- orthorhombic Co1 Rb2 Te2 in Ibam: DFT-HSE06 calculated band-gap energy 2.82 eV
- monoclinic Cl6 Cs2 Cu2 K1 in C2/m: r²SCAN+U+rVV10 cell volume per atom 31.1 Å³ per atom
- orthorhombic Cs2 Hg3 S4 in Ibam: r²SCAN+rVV10 cell volume per atom 29.0 Å³ per atom [experiment: volume 29.19 Å³/atom (293 K, diffraction)]
- monoclinic nickel metaphosphate in C2/c: r²SCAN+U minimum phosphorus–oxygen bond distance d_min 1.48 angstrom, minimum nickel–oxygen bond distance d_min 2.02 angstrom
- cubic Ca1 La3 Se4 in Pm-3m: r²SCAN+rVV10 colour parameter L* 49, a* -2, CIELAB b* 22, C* (CIELAB color) 22
- monoclinic Au3 Cs3 K1 in C2/m: DFT-r2SCAN distance between nearest gold atoms 2.92 angstrom, minimum potassium–gold bond distance d_min 3.31 angstrom, minimum cesium–gold bond distance d_min 3.48 angstrom
- Y5Zr in Cm: DFT-r2SCAN Zr-site V_zz -4.93 ×10²¹ V/m², asymmetry parameter of the electric field gradient at Zr 0.96, Zr quadrupolar coupling magnitude 21.0 MHz, highest Zr NQR frequency 5.58 MHz
- orthorhombic Ga1 Mg6 Si1 in Amm2: DFT-r2SCAN ρλ figure of merit along the worst transport axis 15.9 ×10⁻¹⁶ Ω m²
- monoclinic B3 Co1 Ir6 in P2_1/m: DFT-r2SCAN minimum iridium–boron bond distance d_min 2.11 angstrom, minimum cobalt–iridium bond distance d_min 2.60 angstrom
- trigonal Br9 Cr2 K3 Na1 in P-3m1: r²SCAN+U+rVV10 shifted to the HSE06 gap n_o(589 nm) 1.88, c-axis refractive index at 589 nm 1.74
- monoclinic Br4 Fr1 in P2_1/c: r²SCAN+rVV10 number of electrons in occupied 4p states per Br atom 5.2, band center ε_4p − E_VBM of occupied Br states -1.61 eV
- hexagonal As2 Sb1 Sr3 in P-62m: r²SCAN+rVV10 bulk modulus divided by modulus of rigidity 1.74, speed of sound (longitudinal) 4.00 km/s, shear sound velocity 2.28 km/s, v_m 2.54 km/s, Debye characteristic temperature 236 K, theoretical minimum κ_L 0.47 W m-1 K-1
- tetragonal La1 Ru1 Ta1 in P4/nmm: DFT-r2SCAN density of states at the Fermi energy including spin-orbit interaction 1.15 per eV per atom, cohesive energy with SOC 6.05 eV/atom
- rhombohedral Br6 Ce1 Cs1 Li2 in R-3: r²SCAN+U formation energy per atom -2.00 eV/atom
- rhombohedral Ge1 O3 Ti1 in R-3: r²SCAN+U+rVV10 shifted to the HSE06 gap n_o(589 nm) 2.61, c-axis refractive index at 589 nm 2.37
- Ba6O5Se in C2/m: DFT-r2SCAN Se-site V_zz 1.19 ×10²¹ V/m², asymmetry parameter of the electric field gradient at Se 0.28
- orthorhombic Ag2 Ba6 Zn1 in Fmmm: r²SCAN+rVV10 Ag-site V_zz 1.79 ×10²¹ V/m², asymmetry parameter of the electric field gradient at Ag 0.37, Zn-site V_zz 1.55 ×10²¹ V/m², asymmetry parameter of the electric field gradient at Zn 0.00, Zn quadrupolar coupling magnitude 4.56 MHz, highest Zn NQR frequency 1.37 MHz
- CsNaBe2F6 in C2/c: DFT-r2SCAN minimum beryllium–fluorine bond distance d_min 1.51 angstrom, minimum sodium–fluorine bond distance d_min 2.26 angstrom, minimum cesium–fluorine bond distance d_min 2.94 angstrom
- Ba2Ag2Sn in C2/c: DFT-r2SCAN (remark: metallic, and in good metals electrons carry most of the heat) bulk modulus divided by modulus of rigidity 2.23, speed of sound (longitudinal) 3.02 km/s, shear sound velocity 1.60 km/s, v_m 1.79 km/s, Debye characteristic temperature 170 K, theoretical minimum κ_L 0.35 W m-1 K-1
- orthorhombic Au1 In1 in Cmcm: DFT-r2SCAN formation energy per atom -0.27 eV/atom [experiment: Au1 In1 (phase not stated): formation enthalpy -10.8 kcal/mol (298.15 K)]
- tetragonal Ba1 Ni1 O4 Y1 in I4mm: r²SCAN+U magnetic polarization J 0.13 T, P(E_F) 100 %
- monoclinic Ca1 Po4 Y2 in P2/m: r²SCAN with spin–orbit coupling r2SCAN band gap with spin-orbit coupling 0.00 eV
- CsAsH in C2/m: DFT-HSE06 calculated band-gap energy 1.30 eV
- monoclinic manganese disulfide in C2/m: r²SCAN+rVV10 intralayer electron effective mass 0.81 m₀, electron DOS effective mass 4.2 m₀, 300 K effective density of conduction-band states N_C 2.2e+20 cm^-3, gap to the next-higher conduction band in the same spin channel 0.09 eV, hole effective mass m_h* 0.56 m₀, hole mass m_h along the layers 0.39 m₀